monoclinic W2MoS5Se (Cm, No. 8), -1% uniaxial deformation along [010]
functional: PBE+D3(BJ)
V/N: 18 Å^3/atom

Fe (Fm-3m)
functional: DFT-LDA
V/N: 10 Å^3/atom
experimental value: Fe (Im-3m): volume = 11.64 Å³/atom (10 K, diffraction)

cubic Sr2MnMoO6 (Fm-3m, No. 225), at p = 2 GPa
functional: MACE-MPA-0 (machine-learned potential)
V/N: 13 Å^3/atom
experimental value: Sr2MnMoO6 (P21/c) at ambient pressure: volume = 12.81 Å³/atom (diffraction)

tetragonal Zn5S4Se (I-4m2, No. 119), under biaxial strain of +1.2% in the (001) plane
functional: optB88-vdW
V/N: 21 Å^3/atom

MgSnO3 (Pm-3m)
functional: DFT (PBE)
V/N: 13 Å^3/atom

KScSn2O6 (P4/mmm)
functional: r2SCAN meta-GGA
V/N: 13 Å^3/atom

trigonal RuCoNiSi6 (P3m1, No. 156)
functional: PET-OMat-S (machine-learned potential)
V/N: 14 Å^3/atom

CoPdSi2 (P21), -1.5% biaxial strain in the (001) plane
functional: DFT (PBEsol)
V/N: 12 Å^3/atom

Nb3MoO8 (Cmmm)
functional: DFT (PBEsol)
remark: doubtful
V/N: 11 Å^3/atom

CrWSb2 (P-3m1)
functional: DFT (PBE)
V/N: 21 Å^3/atom

trigonal WSnS3Se (P3m1, No. 156)
functional: PBE+D3(BJ)
V/N: 20 Å^3/atom

cubic PbHfO3 (Pm-3m)
functional: SevenNet-l3i5 (machine-learned potential)
V/N: 14 Å^3/atom
experimental value: PbHfO3 (Pbam): volume = 14.12 Å³/atom (diffraction)

tetragonal MgSn5O6 (P4mm, No. 99), under biaxial strain of -0.75% in the (001) plane
functional: CHGNet 0.3.0+D3(BJ) (machine-learned potential)
V/N: 17 Å^3/atom

TaW2MoS8 (P-6m2), -0.5% biaxial strain in the (0001) plane
functional: GFN1-xTB (tight binding)
V/N: 17 Å^3/atom

hexagonal Rb3Sb (P63/mmc), -3% uniaxial strain along [1-100]
functional: DFT (PBEsol)
V/N: 47 Å^3/atom

δ-WN (P-6m2, No. 187), under biaxial strain of +2% in the (0001) plane
functional: DFT-LDA
V/N: 10 Å^3/atom
experimental value: unstrained WN (P-6m2): volume = 10.23 Å³/atom (diffraction)

orthorhombic CsNbO3 (Amm2, No. 38)
functional: MACE-MPA-0 (machine-learned potential)
V/N: 20 Å^3/atom
experimental value: CsNbO3 (P21/c): volume = 18.67 Å³/atom (diffraction)

cristobalite-like BAsO4, +3% uniaxial deformation along [110]
functional: DFT (PBE)
V/N: 12 Å^3/atom
experimental value: unstrained BAsO4 (I-4): volume = 11.26 Å³/atom (diffraction)

rhombohedral InAl4P3As2 (R3m, No. 160), under biaxial strain of +0.8% in the (0001) plane
functional: GFN1-xTB (tight binding)
V/N: 23 Å^3/atom

tetragonal Sn2Si3Ge5 (I-4m2, No. 119), under biaxial strain of +3% in the (100) plane
functional: LAK
V/N: 27 Å^3/atom

hexagonal Cs2YAsSe (P-6m2, No. 187), under biaxial strain of +2% in the (0001) plane
functional: SevenNet-l3i5+D3(BJ) (machine-learned potential)
V/N: 45 Å^3/atom

Pb2ZrTiO6 (P4/mmm)
functional: DFT-LDA
V/N: 13 Å^3/atom

monoclinic Mo2SSe2Te (Cm, No. 8), -1.2% uniaxial deformation along [001]
functional: r2SCAN+D3(BJ)
V/N: 21 Å^3/atom

SiC (P21)
functional: DFT-LDA
V/N: 10 Å^3/atom
experimental value: SiC (24-layer polytype, R3m): volume = 10.37 Å³/atom (diffraction)

cubic CdHgS2 (F-43m, No. 216)
functional: MACE-MPA-0+D3(BJ) (machine-learned potential)
V/N: 26 Å^3/atom

trigonal TiS2 (P-3m1, No. 164), -2.4% uniaxial deformation along [1-100]
functional: GFN1-xTB (tight binding)
remark: doubtful: it relaxed to a cell whose proportions differ from the given one's by over 8%
V/N: 17 Å^3/atom
experimental value: unstrained TiS2 (P-3m1): volume = 19.14 Å³/atom (diffraction)

hexagonal CdSe, -1% uniaxial deformation along [0001]
functional: bond-order (force field)
V/N: 28 Å^3/atom
experimental value: unstrained CdSe (P63mc): volume = 28.05 Å³/atom (diffraction)

monoclinic MnSbSe2I (C2/m, No. 12), ISPIN = 1
functional: DFT (PBEsol)
V/N: 22 Å^3/atom
experimental value: MnSbSe2I (C2/m): volume = 27.15 Å³/atom (153 K, diffraction)

Ag3AlGa2S3Se3 (Cm)
functional: r2SCAN+D3(BJ)
V/N: 22 Å^3/atom

trigonal ZrV5CN5 (P3m1, No. 156), under biaxial strain of -1% in the (0001) plane
functional: GFN1-xTB (tight binding)
remark: doubtful: it relaxed to a cell whose proportions differ from the given one's by over 8%
V/N: 9 Å^3/atom

WC-type HfN
functional: PET-MAD-S 1.6 (machine-learned potential)
V/N: 12 Å^3/atom
experimental value: HfN (Fm-3m): volume = 11.53 Å³/atom (diffraction)

rhombohedral Zn2SnGeO6 (R3, No. 146)
functional: DFT (PBE)
V/N: 11 Å^3/atom